We ran MACE-MPA-0 (machine-learned potential) on Ga3In4As4Sb3 (space group R3m) (+2% biaxial strain in the (0001) plane) and found that its energy relative to the unstrained cell is 7.263 meV/atom and its mean in-plane stress, positive in tension is 1.906 GPa. When FeRuAu2O8 (space group I-4, no. 82) is calculated with LDA, the calculated band gap is 0.0 eV. We ran r2SCAN on zinc sulfide (space group P3m1, no. 156) ((11-20) biaxial strain, ε = -2.4%) and found that its electron effective mass is 0.20 m_e. In experiments on unstrained ZnS (hexagonal (C6v)), the electron mass is 0.28 m_e (single crystal). When Ga4Al2As3P3 (space group P3m1, no. 156) is calculated with PBEsol, the formation energy is -0.4 eV/atom. We ran r2SCAN on Rh8Au (space group I4/mmm, no. 139) (under biaxial strain of -3% in the (001) plane, other dimensions fixed) and found that its density of states within about 0.2 eV of the Fermi level is 1.400 states/eV per atom and its mean in-plane stress, positive in tension is -21.12 GPa. When Ta4VMn5 (space group P4/mmm, no. 123) is calculated with PET-OMat-S (machine-learned potential), the bulk modulus is 226 GPa. We ran r2SCAN on CoPd3 (space group Pmmn, no. 59) and found that its calculated band gap is 0.0 eV. When ZrMo2SiC4 (space group P3m1, no. 156) (under biaxial strain of +1% in the (11-20) plane, other dimensions fixed) is calculated with HSE06, the calculated band gap is 0.0 eV. When Ru4CoAu4 (space group I4/mmm, no. 139) is calculated with PBEsol, the magnetic moment is 0.4 μB/atom. When MnN2Se2 (space group P-3m1, no. 164) is calculated with PBEsol, the magnetic moment is 0.6 μB/atom. When gurimite (barium orthovanadate) (uniaxially strained by +0.5% along [1-100]) is calculated with HSE06, the onset of strong absorption (10 per μm) is 5.517 eV, the reflectance at 589 nm is 10.97 %, the refractive index at 589 nm is 1.990, the extinction coefficient at 589 nm is 0.000, the refractive index at 193 nm is 2.103 and the extinction coefficient at 193 nm is 0.499. We ran HSE06 on alpha-boron (uniaxially strained by +0.8% along [11-20]) (remark: doubtful: two programs disagree under PBEsol) and found that its electron effective mass is 1.17 m_e. In experiments on unstrained B (β-rhombohedral, R-3m), the electron mass is 4.5 m_e. When In2Ga2Te3S (space group Cmmm) is calculated with vdW-DF2 (remark: doubtful: the gap is so narrow that the bands may be crossed or inverted), the calculated band gap is 0.1 eV. We ran HSE06 on Sr2UCoO6 (space group Fm-3m, no. 225) (remark: doubtful) and found that its calculated band gap is 0.0 eV. When Hg3Be5S7Se (space group P3m1, no. 156) is calculated with r2SCAN+D3(BJ), the calculated smallest direct gap is 0.732 eV. When Sn2S3Se (space group C2/m, no. 12) is calculated with PET-OMat-S+D3(BJ) (machine-learned potential), the volume is 24 Å³/atom. We ran MACE-MPA-0 (machine-learned potential) on Sc4Mn2Fe2Si3Ge (space group Pm) (+3% biaxial strain in the (010) plane, other dimensions held) (remark: doubtful: it relaxed to a cell whose proportions differ from the given one's by over 8%) and found that its energy relative to the unstrained cell is 14.43 meV/atom and its mean in-plane stress, positive in tension is 4.597 GPa. When Ti5In3 (space group Cmmm, no. 65) is calculated with LDA, the volume is 17 Å³/atom. We ran AK13 on cadmium tin phosphide chalcopyrite and found that its calculated smallest direct gap is 1.360 eV. Experimentally, it has a band gap of 1.2 eV. We ran PBEsol on MoNbCN (space group P4/mmm, no. 123) and found that its density is 8.570 g/cm³, its mean distance to the nearest neighbour is 2.162 Å, its lattice constant a is 3.103 Å, its lattice constant c is 4.325 Å and its mean distance from the Mo site to its 6 nearest neighbours is 2.183 Å. When Cu3Al (space group Pm-3m, no. 221) (fixed Ni3Al cell) is calculated with WC, the calculated band gap is 0.0 eV. When NbTiMoS6 (space group P3m1, no. 156) ((0001) biaxial strain, ε = +2%) is calculated with vdW-DF-C09 (remark: doubtful: the average over energy may be far from the value at the Fermi level itself, and can even change the other way), the density of states within about 0.2 eV of the Fermi level is 0.512 states/eV per atom. When Ti3Rh2Cu (space group P-3m1) is calculated with PBEsol, the volume is 14 Å³/atom. When In2ZrCl6 (space group P-31m, no. 162) is calculated with vdW-DF-cx, the formation energy is -1.7 eV/atom. We ran r2SCAN on orthorhombic barium disilicide ((010) biaxial strain, ε = -1.5%) and found that its volume is 29 Å³/atom. Experimentally, unstrained BaSi2 (Pnma) has a volume of 29.03 Å³/atom (diffraction). We ran SevenNet-0 (machine-learned potential) on InAl5P2As4 (space group P3m1, no. 156) ((0001) biaxial strain, ε = -1%) and found that its energy relative to the unstrained cell is 2.069 meV/atom and its mean in-plane stress, positive in tension is -1.422 GPa. We ran rev-vdW-DF2 on ZrSnS2Se2 (space group P3m1, no. 156) and found that its volume is 24 Å³/atom. When TaNb3N4 (space group Cm, no. 8) is calculated with WC, the calculated band gap is 0.4 eV. We ran r2SCAN on KBi2NbO6 (space group C2/m, no. 12) (remark: doubtful: it includes the strain energy of another functional's geometry) and found that its formation energy is -2.0 eV/atom. When Ca5B3O9F (space group Cm, no. 8) is calculated with LAK, the onset of strong absorption (10 per μm) is 6.896 eV, the reflectance at 589 nm is 6.520 %, the refractive index at 589 nm is 1.686, the extinction coefficient at 589 nm is 0.000, the refractive index at 193 nm is 2.044 and the extinction coefficient at 193 nm is 0.091. We ran MACE-MPA-0 (machine-learned potential) on MnCoGe (space group P63/mmc, no. 194) (uniaxially strained by -0.75% along [11-20]) and found that its volume is 13 Å³/atom. When Co3Al4 (space group I4/mmm, no. 139) ((001) biaxial strain, ε = +0.75%) is calculated with r2SCAN (remark: doubtful), the volume is 13 Å³/atom.